formula	space group	case	method	remark	result	experimental value
Ga$_4$AlAsPSb$_3$	P1, #1	P1-ordered, unlike-pair fraction 60%	PBE	-	E$_f$ -0.23 eV/atom	-
half-Heusler MnPtSn	-	-	LAK	-	density of states within about 0.2 eV of the Fermi energy 0.467 states/eV per atom; average band velocity magnitude at E$_F$ 7.254 10⁵ m/s; DOS spin polarization near E$_F$ -14.30 %; largest local spin magnetic moment μ$_{spin}$ 4.002 Bohr magnetons	ordered moment 3.52 μB (cubic half-Heusler, for Mn, 2 K, powder neutron diffraction)
MoTaS2Se2	P-6m2	-	r2SCAN+rVV10	-	density of states within about 0.2 eV of the Fermi energy 0.420 states/eV per atom	-
Si4CSn3	Pm	-	r2SCAN+rVV10	doubtful: the k-mesh, or the interpolation on it, may be too coarse	density of states within about 0.2 eV of the Fermi energy 0.185 states/eV per atom	-
wurtzite GaAs	P63mc	+3.6% uniaxial strain along [0001], other dimensions held	Tersoff (force field)	without LO-TO splitting	highest-frequency Γ mode without LO–TO splitting 334 cm-1	GaAs (P63mc): highest zone-centre phonon 267 cm⁻¹ (nanostructure, Raman scattering at room temperature)
HfNbO₄	No. 11	-	RPBE	-	density of states within about 0.4 eV of the Fermi energy 0.354 states/eV per atom	-
BiSbSe$_2$Te	R3m, #160	+2% uniaxial deformation along [1$\bar{1}$00], cell otherwise fixed	PBE+D3(BJ)	-	E(ε) − E(0) 2.964 meV per atom; σ$_{uniaxial}$ (tensile > 0) 1.634 GPa	-
Cd2Hg2S3Te	P3m1	-	MACE-MPA-0 (machine-learned potential)	-	average volume per atom 29.3 Å³/atom	-
Mg$_{14}$AlCd	P$\bar{6}$m2, #187	-	PBE	-	density of states within about 0.4 eV of the Fermi energy 0.380 states/eV per atom	-
GeSi$_9$	I$\bar{4}$, #82	-	GFN1-xTB (tight binding)	-	average volume per atom 22.2 Å³/atom	-
GeHfO$_4$	Cmmm, #65	-0.8% axial strain in the [001] direction	SevenNet-l3i5 (machine-learned potential)	-	E(ε) − E(0) 0.720 meV per atom; σ$_{uniaxial}$ (tensile > 0) -2.577 GPa	-
InB2N3	P3m1	-	HSE06	-	calculated E$_g$^dir 0.617 eV	-
LiCoAs	P4/nmm, #129	-	AM05	-	density of states within about 0.2 eV of the Fermi energy 0.795 states/eV per atom	-
Sn$_6$S	P$\bar{3}$1c, #163	-	GFN1-xTB (tight binding)	-	single-crystal elastic constant C44 36.20 GPa	-
MnAg2Sn	Fm-3m	-	PBEsol	-	net spin moment 1.03 μB per atom	-
CdSn$_2$ZnO$_4$	P4mm, #99	-	LDA	doubtful: it includes the strain energy of another functional's geometry	E$_f$ -1.30 eV/atom	-